Computed values

## Cr1 O6 Rb1 Te1 (space group P312, No. 149)
PBEsol+DMFT results
computed band gap E_g: 0.0 eV

## C2 U1 V1 (space group Pnma, No. 62), ε_[001] = +2.25%, uniaxial
r2SCAN meta-GGA results
near-Fermi-level density of states (DOS, window half-width ≈ 0.4 eV): 0.919 states/eV per atom
E_strained − E_unstrained: 6.556 meV per atom
uniaxial stress (+ tensile, − compressive): 8.048 GPa

## Ca3 Cu2 P4 Zn2 (space group P3̄m1, No. 164)
BEEF-vdW results
C33: 104.3 GPa
C44: 36.50 GPa
polycrystalline Poisson's ratio ν (Hill average): 0.217
polycrystalline longitudinal elastic wave velocity v_l: 5.709 km/s
polycrystalline transverse sound velocity: 3.432 km/s
Debye temperature Θ_D from the average sound velocity: 421.6 K

## Ru3Ag2Ni7 (space group P3m1)
r2SCAN meta-GGA results
net magnetic moment μ: 0.3 μB/atom

## Ca4 O10 Zr3 (space group I4/mmm, No. 139), P = 2 GPa
HSE06 hybrid DFT results
computed direct gap E_g,dir: 5.177 eV

## Hf1 O8 Ta3 (space group I4/mmm, No. 139)
SevenNet-l3i5 (machine-learned potential) results
remark: doubtful: the cell's symmetry or starting geometry may have kept it from a lower structure
volume: 11 Å^3/atom

## rock-salt ZnO (space group Fm3̄m, No. 225), ε_[001] = +1.5%, uniaxial
LDA+U results
computed band gap E_g: 2.1 eV
experiment: unstrained ZnO (phase not stated): band gap = 3.35 eV (bulk literature value)

## FeTi2S4 (space group F-43m), -1.5% biaxial strain in the (111) plane
DFT (PBEsol) results
computed band gap E_g: 0.0 eV

## COTe (space group R3m), at 0.5 GPa
rVV10 results
frequency of the lowest Γ-point optical mode (negative values denote imaginary frequencies): 90.10 cm-1

## C2 Nb1 Si1 (space group R3m, No. 160)
rev-vdW-DF2 results
volume: 13 Å^3/atom

## Cr2 Hf3 Si4 Ti1 (space group Amm2, No. 38)
AM05 results
near-Fermi-level density of states (DOS, window half-width ≈ 0.2 eV): 0.521 states/eV per atom

## Nd1 Sb1 Sc1 (space group I4/mmm, No. 139)
DFT (PBEsol) results
formation energy from the elements: -0.9 eV atom⁻¹

## Al2 Ge2 O7 (space group C2/c, No. 15)
HSE06+BSE results
refractive index n at 589 nm with electron-hole interaction: 1.759

## La1 Pd6 Sb1 (space group P4/mmm, No. 123)
SCAN results
remark: doubtful: it includes the strain energy of another functional's geometry
formation energy from the elements: -0.6 eV atom⁻¹

## Co3 Fe1 Ni1 (space group Pmm2, No. 25), lattice fixed to that of IrCo₃Ni
HISS results
computed band gap E_g: 0.0 eV

## Bi1 Ca2 Mn1 O6 (space group C2/m, No. 12), -2.4% [010] uniaxial strain, lateral dimensions fixed
HSE06 hybrid DFT results
computed band gap E_g: 0.0 eV

## Mg2MoO5 (space group Cmcm)
r2SCAN meta-GGA results
volume: 12 Å^3/atom

## C₃H₃BrO₂ (space group Cmc2₁, No. 36), P = 4 GPa
HSE06+D3 results
computed band gap E_g: 3.9 eV

## Pt3Au7 (space group Amm2)
r2SCAN meta-GGA results
near-Fermi-level density of states (DOS, window half-width ≈ 0.2 eV): 0.437 states/eV per atom

## Mn1 S1 (space group P6₃mc, No. 186)
r2SCAN meta-GGA results
remark: not the ground state
volume: 23 Å^3/atom
experiment: Mn1 S1 (F-43m): volume = 21.95 Å³/atom (diffraction)

## ScOBr (space group Pmmn)
HLE17 results
remark: doubtful
conduction-band effective mass: 1.95 m_0

## Al1 Co1 Ni1 (space group P3m1, No. 156)
HSE06 hybrid DFT results
remark: doubtful: the cell isn't fully relaxed
net magnetic moment μ: 0.9 μB/atom

## Ge3Si2C (space group Cm), at 6 GPa
r2SCAN meta-GGA results
cell length a: 12.09 Å
b lattice parameter: 3.558 Å
cell parameter along the c axis: 5.139 Å
density ρ: 4.746 g cm⁻³
mean nearest-neighbour (NN) spacing: 2.104 Å
shortest center-to-vertex distance in the Ge coordination polyhedron: 1.989 Å

## SrMgSi4 (space group P6/mmm)
PET-OMat-S (machine-learned potential) results
remark: without LO-TO splitting
highest-frequency Γ mode without LO–TO splitting: 282 cm-1

## S2 Se2 Sn1 Ti1 (space group Cm, No. 8)
optB86b-vdW results
near-Fermi-level density of states (DOS, window half-width ≈ 0.2 eV): 0.251 states/eV per atom

## Co2 Ga1 La1 (space group P6₃/mmc, No. 194), lattice fixed to that of LaPd₂Ga
PBEsol+DMFT results
largest local d moment surviving at long times in the paramagnet: 0.511 μB
maximum equal-time d-shell moment: 1.512 μB
ratio of the quasiparticle effective mass to the band mass: 1.740

## Ag3 Au1 Cd2 Ge2 S4 Se4 (space group C2, No. 5)
SCAN0 results
computed band gap E_g: 2.3 eV

## Nb2TiMo (space group P4/mmm), +1% uniaxial strain along [001], other dimensions held
r2SCAN meta-GGA results
near-Fermi-level density of states (DOS, window half-width ≈ 0.2 eV): 1.269 states/eV per atom
Fermi-surface average of v_F: 3.959 10⁵ m/s
E_strained − E_unstrained: 0.655 meV per atom
uniaxial stress (+ tensile, − compressive): 2.283 GPa

## TiCuFeAl (space group F-43m)
r2SCAN meta-GGA results
formation energy from the elements: -0.2 eV atom⁻¹

## Cr1 Li1 Te2 (space group P3̄m1, No. 164)
PET-OMat-S (machine-learned potential) results
C44: 40.25 GPa
polycrystalline Poisson's ratio ν (Hill average): 0.180
polycrystalline longitudinal elastic wave velocity v_l: 3.981 km/s
polycrystalline transverse sound velocity: 2.486 km/s
Debye temperature Θ_D from the average sound velocity: 285.5 K

## Br5 I1 K2 Mo1 (space group I4mm, No. 107)
DFT-LDA results
remark: doubtful: it includes the strain energy of another functional's geometry
formation energy from the elements: -1.5 eV atom⁻¹

## As4 Ba3 Bi1 (space group Immm, No. 71), +2.25% [001] uniaxial strain, lateral dimensions fixed
BEEF-vdW results
remark: doubtful
near-Fermi-level density of states (DOS, window half-width ≈ 0.2 eV): 0.356 states/eV per atom